According to GGA-PBEsol, Mn substituting for Ge (site 5 of 7) in Ge7C (Imm2) (1 in 28) has a unit-cell edge length a of 3.758 Å, a b of 24.80 Å, a cell length c of 6.682 Å, a mean distance between the dopant and the closest atom of 1.975 Å and a relative variation of the volume per atom of -1.258 %.
According to r²SCAN, Pb$_{\mathrm{Au}}$ in tetra-auricupride (AuCu) (1/16 substitution) has a unit-cell edge length a of 2.950 Å, a cell length c of 3.400 Å, an average distance from the dopant site to its 12 nearest neighbors of 2.843 Å and a relative variation of the volume per atom of 1.688 %.
At the r²SCAN level, Ba2Ga3Al4Ge (P-4m2) shows a unit-cell edge length a of 4.602 Å, a cell length c of 10.75 Å, a theoretical density of 4.846 g/cm^3, a ⟨d$_{NN}$⟩ of 2.827 Å and an average bond length from Ge to its 4 closest atoms of 2.656 Å.
At the GGA-PBEsol level, In$_{\mathrm{Ir}}$ in Ir$_{3}$V (Pm$\bar{3}$m) (1/24 substitution) shows a unit-cell edge length a of 3.810 Å, an average distance from the dopant site to its 12 nearest neighbors of 2.766 Å and a relative variation of the volume per atom of 1.278 %.
At the r²SCAN level, Al$_{6}$GaP$_{7}$ (R3) shows a unit-cell edge length a of 10.23 Å and a cell length c of 9.473 Å.
According to GGA-PBEsol, Pt$_{\mathrm{Rh}}$ in RhSi$_{2}$ (C2/m) (1/12 substitution) has a unit-cell edge length a of 5.588 Å, a b of 11.06 Å, a cell length c of 5.592 Å, an average distance from the dopant site to its 9 nearest neighbors of 2.542 Å and a relative variation of the volume per atom of 0.539 %.
At the r²SCAN level, Mg$_{3}$Pd$_{2}$PtY$_{3}$ (P31m) shows a unit-cell edge length a of 7.378 Å and a cell length c of 4.114 Å.
At the r²SCAN level, Ni$_{\mathrm{Pd}}$ in MnP-type PdSi (1/16 substitution) shows a unit-cell edge length a of 5.574 Å, a b of 3.425 Å, a cell length c of 6.117 Å, an average distance from the dopant site to its 10 nearest neighbors of 2.600 Å and a relative variation of the volume per atom of -1.104 %.
At the HSE level, Ru substituting for Si in chalcopyrite ZnSiP2 (I-42d) (6.25% Ru) shows a unit-cell edge length a of 5.401 Å, a cell length c of 10.48 Å, an average distance from the dopant site to its 4 nearest neighbors of 2.249 Å and a relative variation of the volume per atom of 0.050 %.
At the r²SCAN level, Al$_{3}$AsGa$_{3}$Sb$_{5}$ (P3m1) shows a unit-cell edge length a of 4.298 Å and a cell length c of 21.06 Å.
According to r²SCAN, Na$_{\mathrm{Ba}}$ in Au$_{2}$Ba$_{4}$O$_{8}$Sr (I4/mmm) (1/12 substitution) has a unit-cell edge length a of 8.556 Å, a cell length c of 6.962 Å, an average distance from the dopant site to its 8 nearest neighbors of 2.804 Å and a relative variation of the volume per atom of -0.299 %.
According to r²SCAN, O$_{\mathrm{B}}$ in AlB$_{2}$ (P6/mmm) (1/36 substitution) has a unit-cell edge length a of 3.010 Å, a cell length c of 3.278 Å, an average distance from the dopant site to its 3 nearest neighbors of 1.714 Å and a relative variation of the volume per atom of 1.471 %.
At the r²SCAN level, the Co_Ni defect in UNi4Zn (F-43m) (site fraction 1/16) shows a unit-cell edge length a of 6.787 Å, an average distance from the dopant site to its 6 nearest neighbors of 2.404 Å and a relative variation of the volume per atom of -0.213 %.
At the GGA-PBEsol level, As$_{\mathrm{S}}$ (site 4 of 5) in MgPb$_{3}$S$_{4}$ (C2/m) (1/24 substitution) shows a unit-cell edge length a of 6.987 Å, a b of 4.027 Å, a cell length c of 26.99 Å, an average distance from the dopant site to its 6 nearest neighbors of 2.843 Å and a relative variation of the volume per atom of 0.319 %.
At the r²SCAN level, CaSn2 (R-3m) shows a unit-cell edge length a of 4.463 Å, a cell length c of 16.47 Å, a theoretical density of 4.866 g/cm^3, a ⟨d$_{NN}$⟩ of 3.041 Å and a shortest interatomic distance of 2.908 Å.
At the r²SCAN level, Al$_{\mathrm{Si}}$ (next to 6 Co, 1 Mo and 6 Si) in Co$_{3}$MoSi$_{4}$ (R3) (1/16 substitution) shows a unit-cell edge length a of 6.364 Å, a cell length c of 8.077 Å, an average distance from the dopant site to its 13 nearest neighbors of 2.655 Å and a relative variation of the volume per atom of 0.372 %.
According to r²SCAN, Cr$_{4}$W (I4/m) has a unit-cell edge length a of 6.507 Å and a cell length c of 2.916 Å.
At the GGA-PBEsol level, Se$_{\mathrm{O}}$ in AlO$_{4}$V (F$\bar{4}$3m) (1/16 substitution) shows a unit-cell edge length a of 7.796 Å, an average distance from the dopant site to its 2 nearest neighbors of 2.339 Å and a relative variation of the volume per atom of -6.243 %.
According to r²SCAN, Hf$_{3}$NZr$_{6}$ (Cmc2$_{1}$) has a unit-cell edge length a of 9.723 Å, a b of 16.95 Å and a cell length c of 5.141 Å.
According to r²SCAN, Sb$_{\mathrm{Cr}}$ in Cr (Im$\bar{3}$m) (1/32 substitution) has a unit-cell edge length a of 2.851 Å, an average distance from the dopant site to its 8 nearest neighbors of 2.578 Å and a relative variation of the volume per atom of 2.315 %.
At the r²SCAN level, Pt3Sn4 (R-3m) shows a unit-cell edge length a of 4.297 Å and a cell length c of 27.91 Å.
According to r²SCAN, Au$_{14}$InPd (Amm2) has a unit-cell edge length a of 9.609 Å, a b of 5.771 Å and a cell length c of 10.13 Å.
At the r²SCAN level, Ga$_{\mathrm{Pt}}$ in PtZn$_{7}$ (Fm$\bar{3}$m) (1/4 substitution) shows a unit-cell edge length a of 7.687 Å, an average distance from the dopant site to its 12 nearest neighbors of 2.736 Å and a relative variation of the volume per atom of 1.501 %.
According to r²SCAN, Mo$_{\mathrm{Y}}$ in fergusonite NbO$_{4}$Y (1/4 substitution) has a unit-cell edge length a of 7.012 Å, a b of 10.99 Å, a cell length c of 5.012 Å, an average distance from the dopant site to its 8 nearest neighbors of 2.350 Å and a relative variation of the volume per atom of -1.717 %.
According to HSE, Nb$_{\mathrm{Ti}}$ in Cs$_{2}$P$_{2}$Ti (Ibam) (1/6 substitution) has a unit-cell edge length a of 7.775 Å, a b of 14.19 Å, a cell length c of 6.460 Å, an average distance from the dopant site to its 4 nearest neighbors of 2.407 Å and a relative variation of the volume per atom of 0.486 %.
According to r²SCAN, Pb substituting for Mg in MgSc3Au2 (Pmc21) (1 in 4) has a unit-cell edge length a of 4.686 Å, a b of 8.416 Å, a cell length c of 6.396 Å, an average distance from the dopant site to its 13 nearest neighbors of 3.233 Å and a relative variation of the volume per atom of 0.925 %.
According to r²SCAN, Te substituting for Se in Ti5Se4 (I4/m) (1 in 12) has a unit-cell edge length a of 9.729 Å, a cell length c of 3.516 Å, an average distance from the dopant site to its 6 nearest neighbors of 2.764 Å and a relative variation of the volume per atom of 1.553 %.
According to r²SCAN, B27-BTi has a unit-cell edge length a of 6.102 Å, a b of 3.048 Å and a cell length c of 4.557 Å. In the lab, it shows a = 6.12, b = 3.06, c = 4.56 Å (diffraction, on the paper's own axes).
At the HSE level, Ge substituting for O (2-fold site) in ZnMoO4 (P2/c) (12.5% Ge) shows a unit-cell edge length a of 4.848 Å, a b of 6.508 Å, a cell length c of 5.230 Å and a relative variation of the volume per atom of 19.61 %.
At the HSE level, ZnIn2TiO6 (R3) shows a unit-cell edge length a of 5.306 Å and a cell length c of 14.24 Å.
At the r²SCAN level, Se$_{\mathrm{B}}$ (6-fold site) in B$_{3}$Ru$_{2}$ (P6$_{3}$/mmc) (1/24 substitution) shows a unit-cell edge length a of 2.954 Å, a cell length c of 12.82 Å, an average distance from the dopant site to its 6 nearest neighbors of 2.317 Å and a relative variation of the volume per atom of 3.588 %.
At the r²SCAN level, CN$_{7}$Nb$_{3}$Ti$_{5}$ (Cm) shows a unit-cell edge length a of 6.081 Å, a b of 8.649 Å and a cell length c of 6.116 Å.